α-Ti (No. 194) was studied in GFN1-xTB (tight binding), where its V/N equals 18.3 Å³ per atom. Measurements on Ti (P63/mmc) find a volume of 17.64 Å³/atom (diffraction).
Within HSE06+D3(BJ), Pt4TeS3Se4 (No. 8) (remark: doubtful: it relaxed to a cell whose proportions differ from the given one's by over 8%) is found to have a V/N of 18.9 Å³ per atom.